DFT results

LuCrSn (Pnma, orthorhombic) was studied in PBE, where its volume equals 22.4 Å³/atom. IrTe$_{2}$ (C2/m, monoclinic) was studied in PET-OMat-S (machine-learned potential) (remark: doubtful: it includes the strain energy of another functional's geometry), where its energy relative to the pyrite structure equals -46.72 meV/atom. ordered AgCl$_{0.5}$I$_{0.5}$ (P3m1, trigonal) was studied in revPBE+SOC, where its mean electron effective mass equals 0.23 m_e. Within PBEsol, CuTaS$_{3}$ (Pnma, orthorhombic) is found to have a lattice constant a of 9.390 Å, a lattice constant b of 3.474 Å, a lattice constant c of 11.70 Å, a density of 5.931 g/cm³, a mean distance to the nearest neighbour of 2.271 Å and a shortest distance from Ta to its first shell of neighbours of 2.299 Å. As measured, it has a = 9.49, b = 3.53, c = 11.82 Å (diffraction, on the paper's own axes). Within PET-MAD-S 1.6 (machine-learned potential), Cs2GeF6 (Fm-3m) is found to have a volume of 20.1 Å³/atom. In the lab, it shows a volume of 20.18 Å³/atom (diffraction). β-Si3N4 (P63/m) (started as P63) was studied in B3LYP, where its calculated band gap equals 6.29 eV. Measurements on Si3N4 (amorphous) find a band gap of 5.0 eV (298 K). Na$_{2}$NCl (P-6m2, hexagonal) was studied in PBEsol, where its density of states within about 0.2 eV of the Fermi level equals 0.274 states/eV per atom. ZrGe$_{2}$SiO$_{8}$ (Cmmm, orthorhombic) was studied in PBEsol, where its density equals 5.521 g/cm³, its mean distance to the nearest neighbour equals 1.867 Å, its lattice constant a equals 6.218 Å, its lattice constant b equals 6.422 Å, its lattice constant c equals 5.913 Å and its mean distance from the Zr site to its 6 nearest neighbours equals 2.056 Å. B2AlAs3 (Imm2) was studied in AM05, where its hole mass (harmonic mean over directions) equals 0.243 m_e. Within PET-MAD-S 1.6 (machine-learned potential), HfW$_{2}$MoN$_{4}$ (P3m1, trigonal) is found to have an elastic constant C44 of 242.5 GPa. HgSrN (P4$_{2}$/mmc, tetragonal) was studied in PET-MAD-S 1.6 (machine-learned potential), where its shear modulus (Hill average) equals 26.82 GPa, its Young's modulus (Hill average) equals 69.66 GPa, its elastic constant C11 equals 131.0 GPa, its elastic constant C12 equals 50.98 GPa, its elastic constant C13 equals 25.26 GPa and its elastic constant C33 equals 79.36 GPa. Within PBE, Cd$_{2}$ZnO$_{3}$ (Immm, orthorhombic) is found to have a volume of 12.5 Å³/atom. A two-dimensional crystal of ordered WSe$_{1.5}$S$_{0.5}$ (isotropic in-plane strain of +0.5%) was studied in r2SCAN+rVV10, where its mean electron effective mass equals 0.33 m_e. Within PBEsol, LaMg$_{2}$ (P6$_{3}$/mmc, hexagonal) (at the lattice parameters of CaMg$_{2}$) is found to have a density of states within about 0.4 eV of the Fermi level of 1.105 states/eV per atom. Ta$_{2}$O$_{5}$ (Pmmn, orthorhombic) ((100)-plane biaxial strain: +1%) was studied in CHGNet 0.3.0+D3(BJ) (machine-learned potential), where its energy relative to the unstrained cell equals 2.859 meV/atom and its mean in-plane stress, positive in tension equals 2.936 GPa. Within PBE, ordered Mg$_{0.5}$Zn$_{0.5}$Se (R-3m, rhombohedral) (uniaxial strain ε = -1% along [0001]) (remark: doubtful) is found to have a hole mass (harmonic mean over directions) of 0.552 m_e.